{"formula": "SrCaTi₂O₆", "sg": "Fm3̄m, no. 225", "xc": "PET-OMat-S (machine-learned potential)", "remark": "doubtful: the cell and its end members may not have kept one structure", "ΔH_mix relative to SrTiO₃ (Pm3̄m) and CaTiO₃ (Pm3̄m) [meV/atom]": 2.367}
{"formula": "NaMnO2", "sg": "P2/c", "case": "Pb substituting for Na, 1 in 8", "xc": "DFT (PBE)", "remark": "doubtful: the moment doesn't fit the electron count, so bands are partly filled on this k-mesh", "M_tot per cell [μB]": 0.556, "maximum local spin moment [μB]": 3.374}
{"formula": "alpha-bismuth", "case": "(0001) surface, 15.5 Å thick film", "xc": "DFT (PBE)", "workfunction [eV]": 4.07, "experiment": "Bi (R-3m): work function 4.35 eV (polycrystal)"}
{"formula": "WMoS₄", "sg": "R3m, no. 160", "case": "neutral S-site vacancy (VS) (site 4 of 4), 24-atom host supercell, chemical potentials taken from the elemental phases", "xc": "PET-OMat-S+D3(BJ) (machine-learned potential)", "formation energy [eV]": 3.41}
{"formula": "Bi₂Sb₂S₃TeSe₂", "sg": "Pm, no. 6", "xc": "MACE-MPA-0+D3(BJ) (machine-learned potential)", "Hill shear modulus [GPa]": 16.50, "E_VRH [GPa]": 43.04, "maximum zone-centre vibrational frequency of the computational cell [cm-1]": 273.6, "ΔH_mix relative to Bi₂Sb₂S₃Te₃ (R3m) and Bi₂Sb₂S₃Se₃ (R3m) [meV/atom]": 4.180, "Poisson's ratio (Hill)": 0.304}
{"formula": "In2SeS", "sg": "R3m", "case": "sheet, 2 layers", "xc": "PBE+D3(BJ)", "remark": "doubtful", "electron affinity [eV]": 4.84}
{"formula": "GeSb₂SeTe₃", "case": "2D sheet", "xc": "DFT-LDA", "remark": "doubtful", "E_vac − E_VBM [eV]": 4.56}
{"formula": "HfZrH₄", "sg": "C2/m, no. 12", "xc": "DFT (PBE)", "a-axis lattice constant [Å]": 5.580, "unit-cell parameter b [Å]": 3.513, "cell parameter along the c axis [Å]": 5.601}
{"formula": "TiSi", "case": "(100) film, about 7 Å thick, with Zr for the outermost Ti", "xc": "DFT (PBEsol)", "near-Fermi-level density of states (DOS, window half-width ≈ 0.2 eV) [states/eV per atom]": 0.534}
{"formula": "TaNb3N4", "sg": "P-6m2", "xc": "DFT (PBEsol)", "near-Fermi-level density of states (DOS, window half-width ≈ 0.4 eV) [states/eV per atom]": 0.200}
{"formula": "RuNiGe₂", "sg": "Pmc2₁, no. 26", "case": "(010) surface, 12.3 Å thick film", "xc": "DFT (PBEsol)", "workfunction [eV]": 4.42}
{"formula": "Hf₂ZrS₆", "sg": "C2/m, no. 12", "xc": "PBE+D3(BJ)", "lowest Γ-point phonon frequency excluding acoustic modes (imaginary reported as negative) [cm-1]": 55.74}
{"formula": "CaCl2-type vanadium dioxide", "case": "neutral vanadium-site vacancy (v(V)), 24-atom supercell, O-rich conditions", "xc": "DFT (PBE)", "remark": "doubtful", "formation energy [eV]": -2.69}
{"formula": "FeNiCu", "sg": "P3m1, no. 156", "case": "(112̄0) surface, 5.0 Å thick film", "xc": "DFT (PBEsol)", "surface energy γ [J m-2]": 2.43}
{"formula": "Cd4HgTe5", "sg": "Imm2", "case": "(100) surface, 6.9 Å film", "xc": "DFT (PBEsol)", "E_vac − E_VBM [eV]": 5.16}
{"formula": "ZrHfO₄", "sg": "I4₁/a, no. 88", "xc": "DFT (PBE)", "remark": "doubtful: it includes the strain energy of another functional's geometry", "formation energy [eV atom⁻¹]": -3.40}
{"formula": "ScGaAl₂N₄", "sg": "Pm, no. 6", "case": "+1.6% biaxial strain in the (001) plane ({10-10} of the parent hexagonal lattice)", "xc": "hybrid DFT (HSE06)", "theoretical largest energy gap near the Fermi level [eV]": 4.160, "theoretical gap between the highest occupied and lowest unoccupied levels [eV]": 4.160}
{"formula": "WMoO₄", "case": "Ru atom occupying a Mo lattice site (RuMo) in a sheet, 1 in every 6 substituted", "xc": "AM05", "E_vac − E_VBM [eV]": 6.02}
{"formula": "CoCuSi₄", "sg": "R3̄m, no. 166", "xc": "SevenNet-0 (machine-learned potential)", "remark": "doubtful: it relaxed to a cell whose proportions differ from the given one's by over 8%", "C44 [GPa]": 16.39}
{"formula": "ε-gallium selenide", "case": "2D sheet, 3 monolayers", "xc": "DFT-LDA", "theoretical band-gap energy [eV]": 1.30, "experiment": "GaSe (trilayer, P-6m2): band gap 2.3 eV (few layers, film, 3 layers, scanning tunnelling spectroscopy)"}
{"formula": "Al₂SeS", "sg": "R3m, no. 160", "case": "2D sheet, 1-layer", "xc": "HSE06@PBE", "remark": "doubtful", "electron affinity [eV]": 3.67}
{"formula": "Zn₄SSe₂Te", "sg": "P3m1, no. 156", "case": "(112̄0) surface, 8.0 Å thick film", "xc": "DFT (PBEsol)", "mean NN distance [Å]": 2.368, "z_max − z_min of the slab's atomic positions [Å]": 7.021, "separation of the closest pair of atoms [Å]": 2.241}
{"formula": "CaRuO3", "sg": "Pnma", "xc": "DFT (PBEsol)", "near-Fermi-level density of states (DOS, window half-width ≈ 0.4 eV) [states/eV per atom]": 0.672, "spin polarisation near the Fermi level [%]": -11.95, "maximum local spin moment [μB]": 0.632}
{"formula": "GaAlNP", "sg": "P3m1", "xc": "SevenNet-l3i5 (machine-learned potential)", "remark": "without LO-TO splitting", "ω_max(Γ) [cm-1]": 697}
{"formula": "Nb₂CoCuSn₂", "sg": "P3m1, no. 156", "case": "(112̄0) surface, 4.3 Å thick film", "xc": "DFT (PBEsol)", "mean NN distance [Å]": 2.582, "z_max − z_min of the slab's atomic positions [Å]": 3.173, "separation of the closest pair of atoms [Å]": 2.459}
{"formula": "TiVO₄", "sg": "Cmmm, no. 65", "case": "(100) surface, 6.5 Å thick film", "xc": "DFT (PBE)", "mean NN distance [Å]": 1.834, "z_max − z_min of the slab's atomic positions [Å]": 6.099, "separation of the closest pair of atoms [Å]": 1.740}
{"formula": "B1 strontium oxide", "case": "(001) surface, 10.3 Å thick film", "xc": "DFT (PBEsol)", "electron affinity [eV]": 1.10, "experiment": "SrO (Fm-3m): electron affinity 1 eV"}
{"formula": "hexagonal Laves phase CaMg₂", "case": "Hf atom occupying a Ca lattice site (HfCa), 1 in every 12 substituted", "xc": "DFT (PBEsol)", "near-Fermi-level density of states (DOS, window half-width ≈ 0.4 eV) [states/eV per atom]": 0.720}
{"formula": "SnGe₃", "sg": "P4̄m2, no. 115", "xc": "PET-OMAD-S (machine-learned potential)", "cell volume per atom [Å3/atom]": 25.6}
{"formula": "GeSb₂S₂Te₂", "sg": "R3m, no. 160", "case": "2D sheet, 1-layer", "xc": "hybrid DFT (HSE06)", "electron affinity [eV]": 4.87}
{"formula": "L12 TiPt₃", "case": "(111) surface, 11.3 Å thick film", "xc": "DFT (PBEsol)", "mean NN distance [Å]": 2.662, "z_max − z_min of the slab's atomic positions [Å]": 8.988, "separation of the closest pair of atoms [Å]": 2.601}
{"formula": "HfSnS₄", "sg": "Imma, no. 74", "xc": "MS2", "theoretical band-gap energy [eV]": 0.75}